DFT results

* B2 CoGa, under uniaxial strain of +1% in the [001] direction: DFT (r2SCAN) mass per unit volume 9.271 g/cm3, mean nearest-neighbour (NN) spacing 2.465 angstrom, d_min(Ga–first shell) 2.465 angstrom, longest center-to-vertex distance in the Ga coordination polyhedron 2.465 angstrom, average Poisson strain -0.410 %
* Zn2TeS (P1): r2SCAN+D3(BJ) mass per unit volume 4.936 g/cm3, mean nearest-neighbour (NN) spacing 2.396 angstrom, cell parameter a 7.029 angstrom, cell parameter along the b axis 7.046 angstrom, cell parameter along the c axis 7.181 angstrom, average distance between Te and its 4 nearest neighbours 2.670 angstrom
* Al4PSb3 (R3m): DFT (r2SCAN) mass per unit volume 3.863 g/cm3, mean nearest-neighbour (NN) spacing 2.555 angstrom, cell parameter a 4.244 angstrom, ⟨d_NN⟩ (Al site, 4-fold coordination) 2.603 angstrom
* Na3LiCl4 (Imm2): DFT (r2SCAN) mass per unit volume 1.797 g/cm3, mean nearest-neighbour (NN) spacing 2.612 angstrom, cell parameter a 4.581 angstrom, cell parameter along the b axis 10.97 angstrom, cell parameter along the c axis 8.004 angstrom, average distance between Li and its 5 nearest neighbours 2.610 angstrom
* Zn8SO7 (P3m1): DFT (r2SCAN) mass per unit volume 5.491 g/cm3, mean nearest-neighbour (NN) spacing 1.992 angstrom, cell parameter a 6.607 angstrom, cell parameter along the c axis 5.337 angstrom, average distance between O and its 4 nearest neighbours 1.989 angstrom, average distance between S and its 4 nearest neighbours 2.246 angstrom
* SnHg4Se2Te3 (R3m): DFT (PBEsol) mass per unit volume 9.357 g/cm3, mean nearest-neighbour (NN) spacing 2.917 angstrom, cell parameter a 4.184 angstrom, cell parameter along the c axis 51.33 angstrom, ⟨d_NN⟩ (Hg site, 6-fold coordination) 2.946 angstrom
* half-Heusler TiRhSb (F-43m): DFT (r2SCAN) mass per unit volume 7.947 g/cm3, mean nearest-neighbour (NN) spacing 2.645 angstrom, cell parameter a 6.107 angstrom, ⟨d_NN⟩ (Sb site, 4-fold coordination) 2.645 angstrom; vs measured: a = 6.088 Å (MgAgAs type)
* NaBeAs (P6_3/mmc): DFT (r2SCAN) mass per unit volume 3.171 g/cm3, mean nearest-neighbour (NN) spacing 2.511 angstrom, cell parameter a 3.814 angstrom, cell parameter along the c axis 8.888 angstrom, ⟨d_NN⟩ (Na site, 14-fold coordination) 3.226 angstrom; vs measured: density 3.16 g/cm³ (Ni2In type, directly measured density), a = 3.82, c = 8.948 Å (Ni2In type, X-ray diffraction)
* Ba2MgO2I2 (I4/mmm): DFT (r2SCAN) mass per unit volume 5.197 g/cm3, mean nearest-neighbour (NN) spacing 2.687 angstrom, cell parameter a 4.311 angstrom, cell parameter along the c axis 20.10 angstrom, ⟨d_NN⟩ (O site, 2-fold coordination) 2.156 angstrom
* Zn4TaNbN6 (C2): DFT (r2SCAN) mass per unit volume 6.922 g/cm3, mean nearest-neighbour (NN) spacing 1.956 angstrom, cell parameter a 10.19 angstrom, cell parameter along the b axis 5.826 angstrom, cell parameter along the c axis 5.915 angstrom, conventional-cell β 122.2 deg
* Cd2Be2S3Se (R3m): DFT (r2SCAN) mass per unit volume 4.259 g/cm3, mean nearest-neighbour (NN) spacing 2.287 angstrom, cell parameter a 3.819 angstrom, cell parameter along the c axis 38.70 angstrom, ⟨d_NN⟩ (Be site, 4-fold coordination) 2.262 angstrom
* Hf3Ti3In2 (C222): DFT (r2SCAN) mass per unit volume 9.463 g/cm3, mean nearest-neighbour (NN) spacing 2.949 angstrom, cell parameter a 5.922 angstrom, cell parameter along the b axis 9.097 angstrom, cell parameter along the c axis 5.920 angstrom, average distance between Ti and its 12 nearest neighbours 3.046 angstrom
* LuZrTi2P2 (I4mm): DFT (PBEsol) mass per unit volume 7.090 g/cm3, mean nearest-neighbour (NN) spacing 2.646 angstrom, cell parameter a 3.706 angstrom, cell parameter along the c axis 14.46 angstrom, ⟨d_NN⟩ (Lu site, 5-fold coordination) 2.739 angstrom
* Al2SSe2 (I4_1md): r2SCAN+D3(BJ) mass per unit volume 3.042 g/cm3, mean nearest-neighbour (NN) spacing 2.283 angstrom, cell parameter a 6.934 angstrom, cell parameter along the c axis 11.08 angstrom, minimum distance from Al to any other atom 2.204 angstrom
* V2CoSi2 (Immm): DFT (r2SCAN) mass per unit volume 5.827 g/cm3, mean nearest-neighbour (NN) spacing 2.323 angstrom, cell parameter a 3.536 angstrom, cell parameter along the b axis 4.871 angstrom, cell parameter along the c axis 7.182 angstrom, ⟨d_NN⟩ (Co site, 4-fold coordination) 2.188 angstrom
* Sc2Ru3In (Cmmm): DFT (r2SCAN) mass per unit volume 8.621 g/cm3, mean nearest-neighbour (NN) spacing 2.754 angstrom, cell parameter a 4.447 angstrom, cell parameter along the b axis 13.52 angstrom, cell parameter along the c axis 3.254 angstrom, ⟨d_NN⟩ (In site, 8-fold coordination) 2.776 angstrom
* ZnCd2S3 (Cmc21): DFT (r2SCAN) mass per unit volume 4.596 g/cm3, mean nearest-neighbour (NN) spacing 2.405 angstrom, cell parameter a 12.13 angstrom, cell parameter along the b axis 7.008 angstrom, cell parameter along the c axis 6.569 angstrom, average distance between Zn and its 4 nearest neighbours 2.340 angstrom
* Zn5S4Te (P3m1): DFT (r2SCAN) mass per unit volume 4.549 g/cm3, mean nearest-neighbour (NN) spacing 2.360 angstrom, cell parameter a 3.911 angstrom, cell parameter along the c axis 32.11 angstrom, ⟨d_NN⟩ (Zn site, 4-fold coordination) 2.403 angstrom
* B3 BeS, under uniaxial strain of +1% in the [001] direction: DFT (r2SCAN) mass per unit volume 2.348 g/cm3, mean nearest-neighbour (NN) spacing 2.113 angstrom, d_min(S–first shell) 2.113 angstrom, longest center-to-vertex distance in the S coordination polyhedron 2.113 angstrom, average Poisson strain -0.276 %; vs measured: unstrained BeS (F-43m): density 2.4 g/cm³ (298 K)
* CdThBr6 (C2/m): r2SCAN+D3(BJ) mass per unit volume 5.069 g/cm3, mean nearest-neighbour (NN) spacing 2.778 angstrom, cell parameter a 6.934 angstrom, cell parameter along the b axis 11.87 angstrom, cell parameter along the c axis 6.935 angstrom, conventional-cell β 108.9 deg
* LaMnFePb2 (I-4m2): DFT (r2SCAN) (remark: not the ground state) mass per unit volume 8.945 g/cm3, mean nearest-neighbour (NN) spacing 2.891 angstrom, cell parameter a 4.459 angstrom, cell parameter along the c axis 12.40 angstrom, ⟨d_NN⟩ (Pb site, 4-fold coordination) 2.740 angstrom
* β-SrCN2: DFT (r2SCAN) mass per unit volume 3.072 g/cm3, mean nearest-neighbour (NN) spacing 1.582 angstrom, cell parameter a 3.975 angstrom, cell parameter along the c axis 15.13 angstrom, ⟨d_NN⟩ (Sr site, 6-fold coordination) 2.632 angstrom; vs measured: a = 3.973, c = 15.028 Å (293 K, diffraction)
* ZnCAs2 (R-3m): DFT (r2SCAN) mass per unit volume 4.465 g/cm3, mean nearest-neighbour (NN) spacing 1.975 angstrom, cell parameter a 4.032 angstrom, cell parameter along the c axis 18.00 angstrom, average first-shell bond length around the As site 1.752 angstrom
* Cd2MgZn3Te6 (P1): DFT (r2SCAN) mass per unit volume 5.314 g/cm3, mean nearest-neighbour (NN) spacing 2.690 angstrom, cell parameter a 7.740 angstrom, cell parameter along the b axis 7.740 angstrom, cell parameter along the c axis 7.746 angstrom, average distance between Zn and its 4 nearest neighbours 2.664 angstrom